Simulation summary

## Ca₂RuN₂ (No. 139)
SevenNet-l3i5 (machine-learned potential) results
volume: 16.2 Å³ per atom

## BaCaAuAg (No. 216)
GGA-PBEsol results
volume: 27.4 Å³ per atom

## Pt₂Te (No. 194), +4.5% [11̄00] uniaxial strain
HSE results
volume: 19.5 Å³ per atom

## Sc₂Ag₃ (No. 139)
mBEEF results
volume: 19.3 Å³ per atom

## ferroelectric lithium metaniobate (No. 161), under biaxial strain of -1% in the (112̄0) plane
GGA-PBEsol results
volume: 10.4 Å³ per atom
experiment: unstrained LiNbO3 (R3c): volume 10.62 Å³/atom (293 K, diffraction)

## CuHg₂GaTe₂S₂ (No. 1)
r²SCAN+D3(BJ)-ATM results
volume: 25.9 Å³ per atom

## B₃N₂P (No. 119), under biaxial strain of -1.5% in the (110) plane
GAM results
volume: 7.5 Å³ per atom

## TaNiAs (No. 194)
r²SCAN results
volume: 14.4 Å³ per atom

## Ca₄N₂Se (No. 63)
r²SCAN results
volume: 19.7 Å³ per atom

## L1₂-ordered Pt₃Ag, -1.6% [001] uniaxial strain
DFT-LDA results
volume: 14.9 Å³ per atom
experiment: unstrained Pt3Ag (Pm-3m): volume 14.83 Å³/atom (diffraction)

## SrMgZnN₂ (No. 107)
r²SCAN results
volume: 16.2 Å³ per atom

## RbCaAt3 (P63/mmc)
r²SCAN results
volume: 49.8 Å³ per atom

## CH4 (I-43m), at 0.5 GPa
PET-OMat-S+D3(BJ) (machine-learned potential) results
volume: 8.6 Å³ per atom

## HfMn2O6 (P-31m)
HSE results
remark: not the ground state
volume: 10.2 Å³ per atom

## BaSr₂Y (No. 123)
HSE results
volume: 50.7 Å³ per atom

## Li₂InGaSe₄ (No. 82), external pressure of 4.5 GPa
SCAN+rVV10 results
volume: 22.1 Å³ per atom

## TaO (P4/nmm), +1.2% uniaxial strain along [001]
AM05 results
volume: 11.3 Å³ per atom
experiment: unstrained TaO (Fm-3m): volume 10.81 Å³/atom (diffraction)

## CsRbGeCl₄ (No. 107)
TPSSh results
volume: 33.4 Å³ per atom

## Sc3HfZn4 (P4/mmm)
vdW-DF3-opt1 results
volume: 17.7 Å³ per atom

## LaAuF₆ (No. 225)
r²SCAN results
volume: 21.6 Å³ per atom

## Lu₂Sn (No. 194)
HSE results
volume: 26.0 Å³ per atom

## SnCoGe (No. 216)
SOGGA results
volume: 16.6 Å³ per atom

## wurtzite SiGe, external pressure of 1 GPa
Tersoff (force field) results
volume: 21.0 Å³ per atom

## CaScSb (No. 129)
r²SCAN results
volume: 27.2 Å³ per atom

## NiCu (No. 59)
HISS results
remark: doubtful
volume: 12.1 Å³ per atom

## Nb4V2Mo3 (P-3m1)
GGA-PBEsol results
volume: 15.7 Å³ per atom

## Sc2O3 (R-3c)
r²SCAN+D3(BJ)-ATM results
volume: 11.6 Å³ per atom
experiment: Sc2O3 (Ia-3): volume 11.92 Å³/atom (diffraction)

## K2NaGaI4 (P2/m)
r²SCAN results
volume: 39.7 Å³ per atom

## Ca₄AsSbO (No. 107), under biaxial strain of +0.8% in the (100) plane
r²SCAN results
volume: 24.6 Å³ per atom

## Ba₂MgSeO₆ (No. 225)
r²SCAN results
volume: 12.6 Å³ per atom

## CsK₂Au₃Bi₂ (No. 166)
r²SCAN+SOC results
volume: 32.8 Å³ per atom

## Sc₂GaAlN₄ (No. 123), external pressure of 4.5 GPa
WC results
volume: 10.1 Å³ per atom